At the PET-OMat-S+D3(BJ) (machine-learned potential) level, half-Heusler HfNiSn (space group F-43m) shows a V/N of 18.4 Å³/atom. When HfNiSn (F-43m) is measured, the volume is 18.76 Å³/atom (diffraction). According to PBEsol, 3R β-CuCNS has a V/N of 16.6 Å³/atom. As measured, CuCNS (Pbca) has a volume of 16.53 Å³/atom (diffraction). At the PBEsol level, NiAuMn$_{2}$Sb$_{2}$ (space group P$\bar{6}$2m, #189) shows a V/N of 17.8 Å³/atom. At the r2SCAN level, BiZnK$_{4}$As (space group R3m, #160) shows a V/N of 40.6 Å³/atom. According to EAM (force field), NiAl (space group P213) has a V/N of 14.2 Å³/atom. When NiAl (Pm-3m) is measured, the volume is 11.96 Å³/atom (diffraction). At the PBE level, Al$_{4}$C$_{2}$Ge (space group R3m, #160) shows a V/N of 14.6 Å³/atom. According to SevenNet-l3i5 (machine-learned potential), beta-Si3N4 (space group P63/m) (at 5 GPa) has a V/N of 10.4 Å³/atom. In the lab, Si3N4 (P63/m) at ambient pressure shows a volume of 10.39 Å³/atom (200 K, diffraction). According to PBEsol, GeSn$_{5}$ (space group P3m1, #156) has a V/N of 32.8 Å³/atom. At the r2SCAN level, PbZnCu$_{2}$S$_{4}$ (space group Pmn2$_{1}$, #31) shows a V/N of 20.6 Å³/atom. According to PBEsol, MnSe (space group Cmc2$_{1}$, #36) ([010] axis strained uniaxially by -1%) has a V/N of 23.0 Å³/atom. As measured, unstrained MnSe (P63mc) has a volume of 24.70 Å³/atom (diffraction). At the SevenNet-0+D3(BJ) (machine-learned potential) level, γ-CuBr shows a V/N of 22.1 Å³/atom. Experiment gives CuBr (F-43m) a volume of 23.03 Å³/atom (diffraction). At the PBE level, ordered Mg$_{0.5}$Cd$_{0.5}$S$_{0.25}$Se$_{0.25}$Te$_{0.5}$ (space group Pmm2, #25) (biaxially strained by -1% in the (001) plane) shows a V/N of 30.2 Å³/atom. According to PET-OMAD-S (machine-learned potential), CdZnSe2 (space group P-4m2) has a V/N of 25.1 Å³/atom. At the PET-OMat-S+D3(BJ) (machine-learned potential) level, ordered In$_{0.75}$Al$_{0.25}$P (space group Pm, #6) shows a V/N of 24.1 Å³/atom. At the PBEsol level, Cd$_{13}$Na (space group Fm$\bar{3}$c, #226) shows a V/N of 22.8 Å³/atom. According to PBE, chalcopyrite InLiTe$_{2}$ (space group I$\bar{4}$2d, #122) (biaxially strained by +3% in the (001) plane) has a V/N of 34.7 Å³/atom. At the vdW-DF level, NbScCa$_{2}$O$_{6}$ (space group P4/mmm, #123) (at 4.5 GPa) shows a V/N of 13.0 Å³/atom. At the PBE level, NiAs-type CrSb shows a V/N of 21.2 Å³/atom. Experiment gives it a volume of 19.88 Å³/atom (diffraction). According to MACE-MPA-0 (machine-learned potential), NiCo$_{3}$RuSi$_{10}$ (space group Cm, #8) has a V/N of 13.5 Å³/atom. According to PBEsol, Bi$_{2}$AlTl (space group P4/mmm, #123) has a V/N of 27.5 Å³/atom. According to r2SCAN, W$_{2}$HfTaN$_{4}$ (space group Pmm2, #25) (ordered, space group Pmm2, 67% unlike pairs) has a V/N of 10.7 Å³/atom. At the PBE+D3(BJ) level, rock salt SrO (space group Fm$\bar{3}$m, #225) shows a V/N of 17.2 Å³/atom. As measured, it has a volume of 17.19 Å³/atom (298 K, diffraction). According to SevenNet-0 (machine-learned potential), CoSb3 (space group Im-3) has a V/N of 23.8 Å³/atom. When it is measured, the volume is 23.69 Å³/atom (diffraction). According to LDA, NaPb3 (space group P4/mmm) (-0.75% biaxial strain in the (110) plane) has a V/N of 26.7 Å³/atom. When unstrained NaPb3 (Pm-3m) is measured, the volume is 29.13 Å³/atom (diffraction).